Calculated properties

crystal  symmetry  case  method  remark  result  measured
monoclinic BiOI (bismuth oxide iodide)  C2/m  -  rVV10  -  formation energy -1.12 eV per atom  -
trigonal ordered Mg<sub>0.5</sub>Zn<sub>0.5</sub>O  P-3m1  +1% uniaxial strain along [0001], other dimensions held  DD-r2SCANH  -  computed min. direct gap 4.727 eV  Mg0.5Zn0.5O (alloy, P63mc): band gap 4.5 eV (film)
cubic gadolinium scandium oxide (Gd<sub>3</sub>ScO)  Pm-3m  at 1.5 GPa  SevenNet-0 (machine-learned potential)  not the ground state  volume per atom 23.3 Å^3/atom  -
tetragonal TaSi<sub>2</sub> (tantalum disilicide)  P4/nmm  on the lattice of TaGe2  r2SCAN meta-GGA  -  N(E) within ~0.2 eV of E<sub>F</sub> 0.404 states/eV per atom; intraband plasma frequency ω<sub>p</sub> (isotropic average) 4.098 eV; intraband plasma energy for polarisation parallel to the basal plane 4.470 eV; ω<sub>p</sub> ∥ c 3.228 eV; directionally averaged resistivity–mean free path product 15.45 10⁻¹⁶ Ω m²; basal-plane ρλ 13.41 10⁻¹⁶ Ω m²  unstrained TaSi2 (P6222): plasma energy 2.6 eV (optical), plasma energy 2.7 eV (optical)
hexagonal intermetallic MgGa<sub>2</sub>  P6/mmm  -  BLYP  -  volume per atom 20.9 Å^3/atom  MgGa2 (P63/mmc): volume 19.01 Å³/atom (diffraction)
monoclinic PBiO<sub>5</sub>  C2/c  -  vdW-DF  -  volume per atom 14.8 Å^3/atom  -
4H-zinc sulphide  -  at 5 GPa  DFT (PBEsol)  without LO-TO splitting  highest phonon wavenumber at q = 0 (without LO–TO splitting) 364 cm⁻¹  ZnS (F-43m) at ambient pressure: highest zone-centre phonon 278 cm⁻¹ (at 16 K, by Raman scattering)
wurtzite BeTe  P63mc  -0.75% biaxial strain in the (11-20) plane  GW (G0W0@r2SCAN)  -  computed min. direct gap 3.880 eV  unstrained BeTe (zinc blende, F-43m): smallest direct gap 4.1 eV (300 K, optical reflection)
SrMoO4  C2/c  -  r2SCAN+D3(BJ)-ATM  -  wavenumber of the lowest-lying optical phonon at the Brillouin zone centre (negative if imaginary) 71.42 cm⁻¹; ε<sub>∞</sub> (isotropic average) 3.576; mean long-wavelength refractive index 1.891  SrMoO4 (I41/a): refractive index 1.91 (at 589 nm)
W3Sn  Pm-3n  -  rev-vdW-DF2  -  formation energy 0.36 eV per atom  -
monoclinic barium strontium titanium telluride (BaSrTiTe<sub>4</sub>)  P2<sub>1</sub>/m  -  r2SCAN meta-GGA  -  volume per atom 37.6 Å^3/atom  -
BaCoPtP2  I-4m2  -  PBEsol+SOC  -  magnetic moment per atom 0.22 Bohr magnetons per atom  -